First-principles data

Within PBEsol, ordered Hg₀.₅Zn₀.₅S (P3m1) (+1.5% strain applied along the [112̄0] axis) is found to have a mean atomic volume of 22 Å^3/atom.
Within PBE+D3(BJ), TiPtS₂Se₂ (C2/m) is found to have a mean atomic volume of 19 Å^3/atom.
Within PBEsol, MnMoN₂ (P6̄m2) (at a pressure of 9 GPa) is found to have a mean atomic volume of 9 Å^3/atom.
TaPd (P4/nmm) was studied in LAK, where its mean atomic volume equals 17 Å^3/atom.
SnGeSiO₆ (P2) was studied in rigid-ion Morse (force field), where its mean atomic volume equals 18 Å^3/atom.
Within MACE-MPA-0 (machine-learned potential), K₂TaNbO₆ (Fm3̄m) is found to have a mean atomic volume of 13 Å^3/atom.
Within PBEsol, CaLaSn₆ (P4/mmm) is found to have a mean atomic volume of 26 Å^3/atom.
CoAl (Imma) was studied in MACE-MPA-0 (machine-learned potential), where its mean atomic volume equals 12 Å^3/atom.
Within PET-MAD-S 1.6 (machine-learned potential), NbO2 (I41/amd) is found to have a mean atomic volume of 12 Å^3/atom. In experiments on NbO2 (I41/a), the volume is 11.68 Å³/atom (diffraction).
TaNbTe₅ (Pm) was studied in PBE, where its mean atomic volume equals 36 Å^3/atom.
Ni₃Au (Pm3̄m) was studied in PBEsol, where its mean atomic volume equals 12 Å^3/atom.
RbCa₄AsO₃ (P6̄m2) (+0.8% strain applied along the [0001] axis) was studied in PET-OMat-S (machine-learned potential), where its mean atomic volume equals 25 Å^3/atom.
Within PET-MAD-S 1.6 (machine-learned potential), B3PAs2 (Imm2) is found to have a mean atomic volume of 13 Å^3/atom.
Within r2SCAN, Pt2Si (P-62m) is found to have a mean atomic volume of 15 Å^3/atom. When Pt2Si (I4/mmm) is measured, the volume is 15.49 Å³/atom (diffraction).
SrCeAlO₄ (I4mm) was studied in PET-OMat-S (machine-learned potential), where its mean atomic volume equals 13 Å^3/atom.
CaAl₂ZrSe₆ (I4̄2m) was studied in PBE, where its mean atomic volume equals 23 Å^3/atom.
Y2GaScN4 (P3m1) (at 3 GPa) was studied in PBE, where its mean atomic volume equals 15 Å^3/atom.
YTe (P6₃/mmc) was studied in PBE, where its mean atomic volume equals 30 Å^3/atom. As measured, YTe (Fm-3m) has a volume of 28.57 Å³/atom (diffraction).
CdZnSn2O6 (R3) was studied in AM05, where its mean atomic volume equals 12 Å^3/atom.
In₄N₂PSb (Cm) (biaxially strained by +1% in the (001) plane) was studied in PET-OMat-S (machine-learned potential), where its mean atomic volume equals 23 Å^3/atom.
Within MACE-MPA-0+D3(BJ) (machine-learned potential), Na₂CaZrO₄ (P1) is found to have a mean atomic volume of 13 Å^3/atom.
Within PET-OMat-S (machine-learned potential), Hf2Ti2NbN5 (R3m) (-0.5% biaxial strain in the (0001) plane) is found to have a mean atomic volume of 11 Å^3/atom.
Within r2SCAN, Y₃InN₄ (R3̄m) is found to have a mean atomic volume of 14 Å^3/atom.
ordered W₀.₅Mo₀.₅S₃ (Amm2) was studied in GFN1-xTB (tight binding) (remark: doubtful: it relaxed to a cell whose proportions differ from the given one's by over 8%), where its mean atomic volume equals 22 Å^3/atom.
TaSi (Cmmm) was studied in PET-OMat-S (machine-learned potential), where its mean atomic volume equals 16 Å^3/atom.
Within r2SCAN+D3(BJ), Mo2Se3Te (Imm2) (-3% biaxial strain in the (010) plane) is found to have a mean atomic volume of 21 Å^3/atom.
SnGeSb₄Te₈ (Cm) was studied in PET-OMAD-S (machine-learned potential), where its mean atomic volume equals 32 Å^3/atom.
Within PBEsol, Ca₃VCAs₂ (P6̄m2) is found to have a mean atomic volume of 22 Å^3/atom.
Within PBEsol, Cs2SnGeBr3Cl3 (Pmmm) (-1.5% biaxial strain in the (001) plane) is found to have a mean atomic volume of 32 Å^3/atom.
Within LAK, InAl₂P₃ (P3m1) (-1% strain applied along the [11̄00] axis) is found to have a mean atomic volume of 23 Å^3/atom.
Within PBEsol, ordered W₀.₇₅Mo₀.₂₅O₃ (I4mm) (at a pressure of 6 GPa) is found to have a mean atomic volume of 13 Å^3/atom.
ordered Si₀.₅Ge₀.₂₅Sn₀.₂₅ (P3m1) (-0.8% strain applied along the [112̄0] axis) was studied in PBE, where its mean atomic volume equals 25 Å^3/atom.